Simulation summary

At the PET-OMat-S (machine-learned potential) level, ε-ZrH2 shows a cell volume per atom of 9.2 Å³/atom. Experiment gives ZrH2 (I4/mmm) a volume of 9.13 Å³/atom (diffraction).
According to PET-OMAD-S (machine-learned potential), Nb2AlC MAX phase (P63/mmc) (at 6 GPa) has a cell volume per atom of 13.9 Å³/atom.
At the DFT-PBEsol level, tetragonal GaAl2N3 (I4/mmm) (+1% [100] uniaxial strain) shows a cell volume per atom of 8.7 Å³/atom.
According to optB88-vdW, fluorite-type SrCl2 (Fm-3m) (at 1.5 GPa) has a cell volume per atom of 27.6 Å³/atom. Experimentally, SrCl2 (Fm-3m) at ambient pressure has a volume of 28.30 Å³/atom (diffraction).
At the DFT-PBEsol level, hexagonal Mo2AsN (P-6m2) shows a cell volume per atom of 12.6 Å³/atom.
According to DFT-PBEsol, trigonal ScCuS2 (P3m1) has a cell volume per atom of 17.6 Å³/atom. Experimentally, it has a volume of 18.40 Å³/atom (diffraction).
According to MACE-MPA-0 (machine-learned potential), NiAs-type TiAs has a cell volume per atom of 18.1 Å³/atom.
According to MACE-MPA-0 (machine-learned potential), tetragonal ordered Ge0.25Si0.75 (P-4m2) has a cell volume per atom of 21.1 Å³/atom.
At the DFT-PBEsol level, trigonal GaBNP (P3m1) (+1.2% isotropic strain within the (0001) plane) shows a cell volume per atom of 12.0 Å³/atom.
At the DFT (LDA) level, Heusler ScAu2Al shows a cell volume per atom of 16.8 Å³/atom.
According to PET-OMAD-S (machine-learned potential), cubic diamond (C) (under an applied pressure of 5 GPa) has a cell volume per atom of 5.5 Å³/atom. Experimentally, C (Fd-3m) at ambient pressure has a volume of 5.67 Å³/atom (283 K, diffraction).
At the GFN1-xTB (tight binding) level, trigonal ordered Ga0.5Al0.5As (P3m1) (under an applied pressure of 4 GPa) shows a cell volume per atom of 21.6 Å³/atom.
At the DFT-PBE level, Al3BN4 (Cm) shows a cell volume per atom of 9.5 Å³/atom.
At the PET-OMat-S (machine-learned potential) level, rutile RuO2 (+1% [110] uniaxial strain) shows a cell volume per atom of 10.7 Å³/atom. Measurements on unstrained RuO2 (P42/mnm) find a volume of 10.45 Å³/atom (diffraction).
At the DFT-r2SCAN level, Mo shows a cell volume per atom of 15.6 Å³/atom. As measured, it has a volume of 15.57 Å³/atom (diffraction).
At the DFT-r2SCAN level, CuAl (P-6m2) shows a cell volume per atom of 13.3 Å³/atom. When CuAl (C2/m) is measured, the volume is 14.03 Å³/atom (diffraction).
According to DFT-r2SCAN, trigonal WMoCSi (P3m1) has a cell volume per atom of 12.5 Å³/atom.
At the PET-MAD-S 1.6+D3(BJ) (machine-learned potential) level, brucite-type H2CdO2 (-0.8% isotropic strain within the (0001) plane) shows a cell volume per atom of 9.7 Å³/atom. Experiment gives unstrained H2CdO2 (Cm) a volume of 9.85 Å³/atom (diffraction).
At the RPBE level, zincblende AlP (F-43m) shows a cell volume per atom of 21.0 Å³/atom.
According to rSCAN, SbAlP2 (P3m1) has a cell volume per atom of 26.5 Å³/atom.
At the GFN1-xTB (tight binding) level, Nb7Au (Im-3m) shows a cell volume per atom of 17.8 Å³/atom.
At the DFT-PBEsol level, NaO3Br (R3m) shows a cell volume per atom of 15.5 Å³/atom. When NaO3Br (P213) is measured, the volume is 15.09 Å³/atom (diffraction).
At the DFT-PBEsol level, B2 CoAl (Pm-3m) shows a cell volume per atom of 11.2 Å³/atom.
According to MACE-MPA-0 (machine-learned potential), trigonal BaGa2H2 (P-3m1) has a cell volume per atom of 17.8 Å³/atom. Experimentally, it has a volume of 17.40 Å³/atom (diffraction).
At the PET-OMAD-S (machine-learned potential) level, hexagonal TiB2 (under an applied pressure of 5 GPa) shows a cell volume per atom of 8.2 Å³/atom. Measurements on TiB2 (P6/mmm) at ambient pressure find a volume of 8.55 Å³/atom (diffraction).
At the PET-MAD-S 1.6 (machine-learned potential) level, tetragonal AsGaN2 (P-4m2) (remark: doubtful: it relaxed to a cell whose proportions differ from the given one's by over 8%) shows a cell volume per atom of 12.8 Å³/atom.
According to LAK, InGaP2 (P3m1) (+3.6% uniaxial strain along [0001]) has a cell volume per atom of 24.4 Å³/atom.
At the DFT-PBEsol level, cubic MgNiP (F-43m) shows a cell volume per atom of 14.2 Å³/atom.
At the DFT-PBE level, Li8Se3S (Pm-3m) shows a cell volume per atom of 17.5 Å³/atom.
According to DFT-PBE, sulvanite Cu3NbS4 (P-43m) has a cell volume per atom of 21.2 Å³/atom. In the lab, it shows a volume of 20.80 Å³/atom (294 K, diffraction).
According to DFT-PBEsol, trigonal CaZn2Sb2 (P-3m1) (-1.5% isotropic strain within the (0001) plane) has a cell volume per atom of 24.3 Å³/atom. Measurements on unstrained CaZn2Sb2 (P-3m1) find a volume of 25.50 Å³/atom (diffraction).
At the DFT-r2SCAN level, K3Sb (P63/mmc) shows a cell volume per atom of 43.0 Å³/atom. Experimentally, it has a volume of 42.02 Å³/atom (diffraction).